First-principles data

Within HSE06, FeSi-type RuSi (P213) is found to have a computed band gap of 0.75 eV. Experimentally, it has a band gap of 0.26 eV (electrical transport).
Within MACE-MPA-0 (machine-learned potential), TaNb3O8 (Pmmm) (+0.5% biaxial strain in the (001) plane) is found to have a volume of 12.3 Å³ per atom.
Within PBE+U, MnTlCsO₂ (C2/m, monoclinic) is found to have a volume of 24.2 Å³ per atom.
NiRuSi₂ (P2₁, monoclinic) (uniaxial [010] strain of +2%) was studied in r2SCAN, where its energy relative to the unstrained cell equals 3.045 meV/atom and its uniaxial stress, positive in tension equals 4.044 GPa.
VCrS₄ (P2/m, monoclinic) ((001) biaxial strain, ε = -4.5%) was studied in PBE+D3(BJ), where its volume equals 15.3 Å³ per atom.
Within PBEsol, ZrGe3Si2N8 (Pm) is found to have an electron effective mass of 0.36 electron masses.
Within r2SCAN, PdPt₅Ge₂Si (Amm2, orthorhombic) (uniaxial [010] strain of +3%) is found to have a volume of 15.2 Å³ per atom.
ordered ZrS₀.₅Se₀.₇₅Te₀.₇₅ (P3m1, trigonal) was studied in PBE+D3(BJ), where its volume equals 25.3 Å³ per atom.
Ru₂BaSb₂S (P4/mmm, tetragonal) was studied in PBEsol, where its computed band gap equals 0.00 eV.
Within Stillinger-Weber (force field), ordered Cd₀.₂Zn₀.₈Se (I4̄m2, tetragonal) (uniaxial [001] strain of -1%) is found to have a volume of 23.6 Å³ per atom.
Within PET-OMat-S+D3(BJ) (machine-learned potential), zinc-blende GaSb (F-43m) (+0.75% biaxial strain in the (110) plane) is found to have a lowest optical phonon at the zone centre (negative if imaginary) of 217.9 cm⁻¹.
InSbSe₂Te (R3m, rhombohedral) was studied in r2SCAN+rVV10, where its electron effective mass equals 0.21 electron masses.
Within PBEsol, ordered Mg₀.₂₅Zn₀.₇₅O (P3m1, trigonal) ((0001) biaxial strain, ε = +1.2%) is found to have a strain normal to the (0001) plane of -1.299 %.
SnHf₃O₈ (I4̄2m, tetragonal) was studied in PBE, where its formation energy equals -2.93 eV per atom.
Within SevenNet-0 (machine-learned potential), Cd₂CaPbO₄ (P4/mmm, tetragonal) is found to have a volume of 15.7 Å³ per atom.
Within LDA, an isolated sheet of GeSe (under an in-plane biaxial strain of +0.5%) (remark: doubtful) is found to have an ionization energy of 5.88 eV.